Simulation summary

Within r²SCAN, Li2Ca6Sc4O11 (R3m, No. 160) is found to have a volume per atom of 13.0 Å³/atom. Mg2GaAlO5 (Ima2, No. 46) was studied in r²SCAN, where its volume per atom equals 9.9 Å³/atom. Within r²SCAN, Mg2TaN3 (C2/m, No. 12) is found to have a volume per atom of 10.4 Å³/atom. SrCd3O4 (R-3c, No. 167) was studied in HSE, where its volume per atom equals 14.0 Å³/atom. Within r²SCAN, Gd8Sc8W7TeO48 (P1, No. 1) is found to have a volume per atom of 12.3 Å³/atom. Within r²SCAN, CdZnP4 (Cc, No. 9) is found to have a volume per atom of 22.1 Å³/atom. V2O5 (vanadium pentoxide) (P212121, No. 19) was studied in r2SCAN+U, where its volume per atom equals 14.6 Å³/atom. As measured, V2O5 (Pmmn) has a volume of 12.65 Å³/atom (diffraction). Within HSE, zinc-blende aluminum phosphide (F-43m, No. 216) is found to have a volume per atom of 20.6 Å³/atom.